Simulation summary

| Compound | Space group | System | expt. | Theory | Remark | Result |
|---|---|---|---|---|---|---|
| Y₅AuTe₄ | I4/m | (001) surface, t_film = 9.1 Å | - | HSE06 | - | vacuum work function 3.20 eV |
| K3NbO2S2 | Fmm2 | (110) surface, 17.2 Å film | - | HSE06 | - | mean nearest-neighbor separation 2.280 Å; vertical distance between the film's topmost and bottommost nuclei 16.23 Å; shortest interatomic distance 1.778 Å |
| Co$_{3}$RuAg$_{6}$Cu$_{6}$ | Pm, no. 6 | - | - | r2SCAN | doubtful | mixing energy relative to Co$_{2}$Ag$_{3}$Cu$_{3}$ and Ru$_{2}$Ag$_{3}$Cu$_{3}$ in the R$\bar{3}$m structure -3.777 meV atom⁻¹ |
| hexagonal FeGe | P6/mmm | (10-11) surface, 7.7 Å film | bulk FeGe (hexagonal kagome (CoSn type), P6/mmm): band gap = 0 eV (metallic, no gap) | HSE06 | - | calculated E$_{gap}$ 0.00 eV |
| Ca$_{5}$N$_{2}$SeS | Cm, no. 8 | - | - | LDA | doubtful: it includes the strain energy of another functional's geometry | mixing energy relative to Ca$_{5}$N$_{2}$Se$_{2}$ and Ca$_{5}$N$_{2}$S$_{2}$ in the C2/m structure 2.655 meV atom⁻¹ |
| MgV$_{2}$Ir$_{3}$ | P4/mmm, no. 123 | - | - | r2SCAN | - | density of states within about 0.2 eV of the Fermi energy 0.893 states/eV per atom |
| SrRh2Al2 | P4/nmm | - | - | PET-OMat-S (machine-learned potential) | - | volume per atom 19.4 Å^3/atom |
| NaMg$_{2}$AlS$_{4}$ | I$\bar{4}$2m, no. 121 | - | - | r2SCAN | - | electron effective mass 0.29 m₀ |
| Y$_{5}$Pd$_{4}$Ga | P4/mmm, no. 123 | (110) facet, 4.9 Å slab | - | PBEsol | - | calculated E$_{gap}$ 0.00 eV |
| IrB | - | (100) surface slab, about 8 Å thick, with cobalt in place of the outermost iridium | - | TM | - | vacuum work function 4.99 eV |
| Na6CdGe2 | C2/m | Al substituting for Cd, 1 in 4 | - | LDA | doubtful: it includes the strain energy of another functional's geometry | ΔE$_{sub}$ 0.45 eV |
| Sc$_{4}$GaC$_{2}$Sb | P$\bar{6}$m2, no. 187 | - | - | PBEsol | - | density of states within about 0.2 eV of the Fermi energy 0.384 states/eV per atom; arithmetic mean of the Voigt and Reuss shear moduli 64.26 GPa; modulus of elasticity (Hill average) 158.7 GPa; second-order elastic constant C$_{11}$ 198.2 GPa; second-order elastic constant C$_{12}$ 63.87 GPa; second-order elastic constant C$_{13}$ 46.32 GPa |